First-principles data

1. MgNiRhSc [F-43m, cubic]: DFT-r2SCAN volume 15 Å³ per atom
2. Al3EuO8Pb2 [Pn-3m, cubic]: DFT-r2SCAN volume 15 Å³ per atom; vs lab value: volume 15.11 Å³/atom (diffraction)
3. CaYRhPd [P4mm]: DFT-r2SCAN volume 21 Å³ per atom
4. Zr2Co3Si4 [Cmce]: DFT-r2SCAN volume 13 Å³ per atom
5. Hf2Pd9Sn [P4/mmm, tetragonal]: DFT-r2SCAN volume 16 Å³ per atom
6. BiS3Ti [Pnma, orthorhombic]: r²SCAN+rVV10 volume 21 Å³ per atom
7. LaBiSe3 [P21/m]: r²SCAN+rVV10 volume 29 Å³ per atom
8. C3SbTi4 [P6_3/mmc, hexagonal]: DFT-r2SCAN volume 12 Å³ per atom